Calculated properties

HSE06@PBE gives Al3PAs2 in I-4m2 a theoretical E<sub>g</sub> of 2.12 eV.
r2SCAN+D3(BJ) predicts that a sheet of PtTe in R-3m (4 layers) has a work function Φ of 4.69 eV.
PBEsol gives α-zirconium monosilicide (001) (slab thickness = 10.6 Å) a surface energy γ of 2.53 J/m^2.
PW91 gives an arsenic atom occupying a silicon lattice site (AsSi) (site 5 of 5) in tetragonal SnGeSi<sub>14</sub> in #111 (1 out of 28) (remark: doubtful: it includes the strain energy of another functional's geometry) a substitution energy E<sub>sub</sub> of 0.54 eV.
PBEsol gives trigonal InGaNAs (11-20) in #156 (slab thickness = 7.5 Å) a theoretical E<sub>g</sub> of 0.57 eV.
PBEsol predicts that trirutile-type magnesium tantalate (001) (slab thickness = 4.6 Å) has a mean nearest-neighbour (NN) spacing of 1.870 angstrom, a film thickness (nucleus to nucleus) of 4.128 angstrom and a minimum distance between any two atoms of 1.815 angstrom.
rev-vdW-DF2 gives monoclinic W<sub>2</sub>Se<sub>3</sub>S in #8 a directionally averaged hole effective mass (harmonic mean) of 0.864 mₑ.
rVV10 gives FeB-type titanium monosilicide (100) (slab thickness = 6.5 Å) (remark: doubtful: it includes the strain energy of another functional's geometry) a surface energy γ of 2.49 J/m^2.
r2SCAN predicts that NiPt3Si4 in Pm has a cell volume per atom of 14.3 Å³/atom.
PBE gives an antimony atom occupying an iridium lattice site (SbIr) (site 2 of 2) in orthorhombic RuIr<sub>3</sub>O<sub>8</sub> in #65 (1 out of 6) (remark: doubtful) a substitution energy E<sub>sub</sub> of -1.32 eV.
mBJ predicts that MgZnF4 in Cmmm (under -2% of biaxial strain in the (001) plane ({001} on the underlying tetragonal axes)) has a theoretical widest band gap in the vicinity of the Fermi level of 7.899 eV and a theoretical HOMO-LUMO energy gap ΔE<sub>HL</sub> of 7.899 eV.
r2SCAN predicts that a vanadium atom occupying a hafnium lattice site (next to 1 C and 2 N) in orthorhombic Hf<sub>4</sub>CN in #65 (V doping level: 6.25%) has a lattice parameter a of 7.459 angstrom, a lattice parameter b of 7.583 angstrom, a lattice constant c of 3.271 angstrom, a doped-site bond distance d<sub>avg</sub>, averaged over the 3 nearest neighbours of 2.141 angstrom and a change in cell volume per atom of -1.951 %.
PBEsol predicts that a (100) slab of orthorhombic hafnium oxide (HfO<sub>2</sub>) in #29 (slab thickness = 7.8 Å) has an electron affinity of 3.17 eV. Experimentally, HfO2 (phase not stated) has an electron affinity of 2.5 eV.
LDA gives rhombohedral yttrium oxide (Y<sub>2</sub>O<sub>3</sub>) in #167 a theoretical E<sub>g</sub> of 4.35 eV. As measured, Y2O3 (Ia-3) has an optical gap of 5.61 eV (polycrystal, Tauc analysis of the UV absorption edge).
r2SCAN gives a nitrogen atom occupying an oxygen lattice site (NO) (next to 1 Si) in orthorhombic SnSiO<sub>4</sub> in #65 (+0.8% biaxial strain in the (001) plane ({001} in the parent tetragonal cell), 1/16 doping) a total spin magnetic moment of the cell of 1 μ_B and a largest local spin magnetic moment μ<sub>spin</sub> of 0.580 μ_B.
PBEsol gives orthorhombic AuCu<sub>2</sub>Sn (001) in #63 (slab thickness = 8.8 Å) a mean nearest-neighbour (NN) spacing of 2.675 angstrom, a film thickness (nucleus to nucleus) of 6.934 angstrom and a minimum distance between any two atoms of 2.633 angstrom.
PBEsol predicts that fluorite-type PtIn<sub>2</sub> (111) (slab thickness = 11.2 Å) has a DOS within ~0.2 eV of E<sub>F</sub> of 0.482 states/eV per atom.
PBEsol gives FeB-type hafnium monosilicide (010) in #62 (slab thickness = 3.8 Å) a DOS within ~0.2 eV of E<sub>F</sub> of 0.648 states/eV per atom.
PBE gives the (11-20) surface of ZrNbC2 in R-3m (8.1 Å film) a surface energy γ of 3.07 J/m^2.
MACE-MPA-0 (machine-learned potential) gives a neutral vacant germanium site (VGe) in orthorhombic SnGeO<sub>4</sub> in #30 (relative to the pure elements, supercell of 24 atoms) a formation energy E<sub>f</sub> of 10.64 eV.
optB88-vdW predicts that monoclinic Hf<sub>2</sub>ZrS<sub>6</sub> in #12 has a directionally averaged hole effective mass (harmonic mean) of 0.638 mₑ.
r2SCAN gives a neutral copper interstitial (Cu<sub>i</sub>) in monoclinic InGa<sub>2</sub>N<sub>3</sub> in #8 (relative to the pure elements, supercell of 24 atoms) (remark: doubtful: it includes the strain energy of another functional's geometry) a formation energy E<sub>f</sub> of 4.51 eV.
LDA gives an atomically thin sheet of rhombohedral PbSnI<sub>6</sub> in #146 (1 layer thick) an electron affinity of 5.57 eV.
PBE predicts that tetragonal Ni<sub>2</sub>MnGa (100) in #139 (slab thickness = 7.5 Å) has a total magnetic moment per atom of 1.06 μB/atom.